Simulation summary

Q: What does GFN1-xTB (tight binding) give for Al3P2As [P3m1]?
A: The volume is 21.5 Å³/atom.

Task: estimate the DFT (PBE) result for ordered W0.5Mo0.5S2 [P-6m2].
Answer: theoretical energy gap 0.80 eV
When W0.5Mo0.5S2 (alloy, P63/mmc) is measured, the band gap is 1.4 eV (photoluminescence at ambient conditions).

Q: What does r2SCAN meta-GGA give for the lanthanum nickel zinc silicide LaNiZnSi [Cmmm]?
A: The formation energy per atom is -0.60 eV atom⁻¹.

Q: What does DFT (PBE) give for ordered Co2Ge0.5Si0.5 [P-6m2]?
A: The DOS near EF (about ±0.2 eV) is 1.019 states/eV per atom.

Task: estimate the LAK result for HfZrTiN3 [P3m1] (+2.4% biaxial strain in the (0001) plane).
Answer: DOS near EF (about ±0.2 eV) 0.354 states/eV per atom

Task: estimate the r2SCAN+rVV10 result for GeSn3O8 [Cmmm].
Answer: theoretical direct gap Eg,dir 1.155 eV

Q: What does LAK give for Al4O4TeSe [Cmmm]?
A: The DOS near EF (about ±0.2 eV) is 0.122 states/eV per atom.

Task: estimate the AM05 result for Ga2InNSb2 [P3m1].
Answer: DOS near EF (about ±0.2 eV) 0.264 states/eV per atom

Q: What does r2SCAN meta-GGA give for HfSrSi3O9 [P-6c2]?
A: The theoretical energy gap is 5.40 eV.

Task: estimate the DFT (PBE) result for the lead zirconium oxide PbZrO3 [Amm2] (ε_biax = +2% in the (001) plane, all other strains zero).
Answer: strain energy 10.61 meV atom⁻¹ and mean biaxial stress (tension positive) 5.775 GPa

Task: estimate the rSCAN result for a two-dimensional structure of H3OCl.
Answer: E_vac − E_VBM 8.39 eV

Task: estimate the DFT (PBE) result for ScInSi2O7 [C2] (+2% uniaxial strain along [010]).
Answer: theoretical energy gap 3.38 eV